Simulation summary

Ti3Pt4 (space group I4/mmm), +1.6% strain applied along the [100] axis by HSEsol -> V/N 15.5 Å^3/atom
GeSi3 (space group Pmmn), +1.5% (001) biaxial strain by Tersoff (force field) -> V/N 21.0 Å^3/atom
Y2Co2Ga (space group Immm) by r²SCAN -> V/N 18.1 Å^3/atom
Bi4O7 (space group P-1) by r2SCAN+D3(BJ)-ATM -> V/N 15.4 Å^3/atom [experiment: volume = 15.47 Å³/atom (diffraction)]
Sc3Cu2Zn (space group P4/mmm), -1% uniaxial strain along [110] by r2SCAN+D3(BJ)-ATM -> V/N 17.1 Å^3/atom
AlCu (space group I4_1/amd) by LDA -> V/N 12.7 Å^3/atom [experiment: AlCu (C2/m): volume = 14.03 Å³/atom (diffraction)]
spinel dimagnesium silicate, +3% strain applied along the [111] axis by PET-MAD-S 1.6 (machine-learned potential) -> V/N 9.5 Å^3/atom [experiment: unstrained Mg2SiO4 (Fd-3m): volume = 9.36 Å³/atom (diffraction)]
NaLiTiTeO6 (space group R3) by r2SCAN+D3(BJ)-ATM -> V/N 11.5 Å^3/atom
WCo (space group Pmma) by rVV10 -> V/N 13.4 Å^3/atom
YCu2Ag2Zn2 (space group Imm2) by r2SCAN+rVV10 -> V/N 16.0 Å^3/atom
ZrNbSn2Sb2 (space group P4mm) by rev-vdW-DF2 -> V/N 22.9 Å^3/atom
Ga3Al2P4N (space group R3m) by r²SCAN -> V/N 18.6 Å^3/atom